Simulation summary

Compound	Space group	System	Functional	Remark	Result	experimental value
LuGeTe3	P-31m	-	rev-vdW-DF2	-	elastic stiffness coefficient c13 10.23 GPa; elastic stiffness coefficient c33 30.53 GPa; elastic stiffness coefficient c44 10.04 GPa; polycrystalline Poisson's ratio ν (Hill average) 0.255	-
Li5Ni	P-62m	-	MACE-MPA-0 (machine-learned potential)	without LO-TO splitting	ω_max(Γ) 390 cm-1	-
silver tetraiodocadmate (Ag2CdI4)	I-42m	-	r2SCAN+D4	-	calculated E_gap 2.2 eV	-
ZrGe2CuN	P4/mmm	-	PET-OMAD-S (machine-learned potential)	doubtful: the cell is unstable against strain in DFT	elastic stiffness coefficient c11 120.7 GPa; elastic stiffness coefficient c12 71.83 GPa; elastic stiffness coefficient c13 53.91 GPa; elastic stiffness coefficient c33 376.6 GPa; elastic stiffness coefficient c44 -21.49 GPa	-
B2 YZn	-	under 2 GPa pressure	PET-OMAD-S (machine-learned potential)	-	VRH shear modulus G 32.00 GPa; Young's modulus (Voigt–Reuss–Hill average) 82.76 GPa; elastic stiffness coefficient c11 90.32 GPa; elastic stiffness coefficient c12 54.94 GPa; elastic stiffness coefficient c44 47.55 GPa; polycrystalline Poisson's ratio ν (Hill average) 0.293	YZn (Pm-3m) at ambient pressure: C11 = 94 GPa, C12 = 46.5 GPa (single crystal, single-crystal measurement), C44 = 47.3 GPa (single crystal, single-crystal measurement)
SrZrO3	R-3c	-	hybrid DFT (HSE06)	-	calculated E_gap 5.3 eV	-
Sn5Si2C	P3m1	under 8 GPa pressure	hybrid DFT (HSE06)	-	lowest zone-centre optic mode frequency (negative when imaginary) 24.21 cm-1	-
Na2PtSe2	Cmc21	-	hybrid DFT (HSE06)	-	V/N 23 Å³ per atom	-